Computed values

| formula | space group | system | functional | remark | result | experiment |
|---|---|---|---|---|---|---|
| Ta5 W1 | Cmmm | - | DFT-PBEsol | - | lowest optical-branch frequency at the BZ center (negative for an imaginary mode) 92.62 cm⁻¹ | - |
| Hg2 S1 Se1 Sn1 Te1 | P2₁ | - | DFT-PBEsol | - | lattice constant a 6.743 Å; lattice parameter b 6.636 Å; unit cell dimension c 8.586 Å; density 6.967 g/cm^3; mean nearest-neighbour distance 2.590 Å; conventional unit-cell parameter β 109.8 degrees | - |
| Ga1 In1 S1 Se1 | Pm | - | r²SCAN+D3(BJ) | - | ΔHf -0.71 eV per atom | - |
| Co1 Mn3 Rh2 Ti6 | I4mm | - | MACE-MPA-0 (machine-learned potential) | - | ΔHf -0.53 eV per atom | - |
| Mg4CdS5 | R3m | - | PET-MAD-S 1.6 (machine-learned potential) | - | lowest optical-branch frequency at the BZ center (negative for an imaginary mode) 39.92 cm⁻¹; mean κ_lat (T = 300 K) 14.12 W/m·K; κL perpendicular to c at 300 K 18.76 W/m·K; direction-averaged lattice contribution to the thermal conductivity at 300 K with every element isotopically pure 14.81 W/m·K | - |
| BaCu2Sn | R-3m | - | DFT-r2SCAN | - | out-of-plane (c-axis) ρλ product 45.60 10⁻¹⁶ Ω m² | - |
| Al1 As1 Ga1 N1 | P3m1 | under 3 GPa | LDA+SOC | - | calculated bandgap 0.00 eV | - |
| Mg1 Ru2 V1 | Fm-3m | under 10 GPa | DFT-HSE06 | - | lowest optical-branch frequency at the BZ center (negative for an imaginary mode) 169.9 cm⁻¹ | - |
| Cu2Hg2Ga2TeS5 | P1 | on the lattice of Cu2Hg2In2TeS5 | DFT-HSE06 | - | calculated bandgap 0.35 eV | - |
| ordered HgSe₀.₇₅Te₀.₂₅ | R3m | +1.2% (11-20) biaxial strain | DFT-PBEsol | - | average volume per atom 30.6 Å³/atom | - |
| ordered Sc₀.₈Al₀.₂N | Immm | - | DFT-PBEsol | - | ΔHf -1.86 eV per atom | - |
| CuAu-ordered Ga₀.₅Al₀.₅As | - | under 2 GPa | SCAN+rVV10 | - | average volume per atom 22.1 Å³/atom | - |
| ordered In₂Se₂.₅S₀.₅ | Pm | in the Sc₄Se₅S lattice | PET-MAD-S 1.6 (machine-learned potential) | - | lowest optical-branch frequency at the BZ center (negative for an imaginary mode) 26.00 cm⁻¹ | - |
| Cl1 La2 O1 | R-3m | - | DFT-HSE06 | - | lowest optical-branch frequency at the BZ center (negative for an imaginary mode) 109.3 cm⁻¹ | - |
| ordered Ta₀.₅Nb₁.₅Se | P4mm | -3% (001) biaxial strain | LDA (VWN) | - | D(E) averaged from about 0.2 eV below to about 0.2 eV above EF 0.787 states/eV per atom | - |
| Co3 Ga1 Sc2 | R-3m | under 5 GPa | CHGNet 0.3.0 (machine-learned potential) | without LO-TO splitting | highest Γ-point phonon frequency 283 cm⁻¹ | - |
| N2 Si1 Ti3 | P6₃/mmc | - | DFT-PBEsol | without LO-TO splitting | highest Γ-point phonon frequency 603 cm⁻¹ | - |
| RbO | Immm | - | HSE06@PBE | - | calculated bandgap 3.60 eV | - |
| La2 O4 Sr1 | C2/m | - | r²SCAN+D3(BJ) | without LO-TO splitting | highest Γ-point phonon frequency 580 cm⁻¹ | - |
| TaW2Si6 | C222 | - | MACE-MPA-0 (machine-learned potential) | - | incompressibility 302 GPa | - |
| As6 Ga5 In1 | P3m1 | - | GFN1-xTB (tight binding) | - | elastic constant C44 20.70 GPa; ν (Hill average) 0.301; Vickers hardness HV from an empirical formula 4.068 GPa; isotropic aggregate VP 4.257 km/s; speed of sound (shear waves, polycrystal) 2.271 km/s; elastic Debye temperature θD 261.2 K | - |
| ordered In₀.₂Ga₀.₈P | R3m | +1% uniaxial deformation along [0001] | GFN1-xTB (tight binding) | - | average volume per atom 23.1 Å³/atom | - |
| inverse perovskite La₃InO | - | - | DFT-r2SCAN | - | average volume per atom 26.3 Å³/atom | - |
| Cd1 Cu2 Pb1 S2 Se2 | Fmm2 | - | DFT-r2SCAN | - | D(E) averaged from about 0.2 eV below to about 0.2 eV above EF 0.225 states/eV per atom | - |
| As1 I2 O4 Pb2 Sb1 | Amm2 | - | MACE-MPA-0+D3(BJ) (machine-learned potential) | - | incompressibility 51 GPa | - |
| Br1 Cs1 I1 K1 | R3m | - | SCAN+rVV10 | - | ΔHf -2.00 eV per atom | - |
| Co1 Nb1 Ni1 Si2 | I-4m2 | - | r²SCAN+SOC | - | D(E) averaged from about 0.2 eV below to about 0.2 eV above EF 0.429 states/eV per atom; largest local spin magnetic moment μ_spin 0.729 μ_B; largest magnitude of the atomic orbital moment μL 0.030 μ_B | - |
| CsKZn2P2 | P-3m1 | - | DFT-PBEsol | - | elastic Debye temperature θD 297.1 K | - |
| CsCl-type LuZn | - | - | DFT-PBEsol | - | average volume per atom 20.2 Å³/atom | volume 21.27 Å³/atom (diffraction) |
| Ge1 Mo1 N4 Na2 | I-4 | -1.6% uniaxial deformation along [001] | PET-OMat-S+D3(BJ) (machine-learned potential) | - | ΔE vs. the undeformed cell 0.647 meV atom⁻¹; stress along the uniaxial loading direction (positive for tension) -0.898 GPa | - |
| Al2 As3 In2 P1 | C2/m | +1.2% (001) biaxial strain | DFT-r2SCAN | - | D(E) averaged from about 0.2 eV below to about 0.2 eV above EF 0.395 states/eV per atom; ΔE vs. the undeformed cell 2.567 meV atom⁻¹; average in-plane stress (tensile positive) 1.712 GPa | - |
| Cu3AsTe4 | I-42m | - | DFT-r2SCAN | - | average volume per atom 26.5 Å³/atom | - |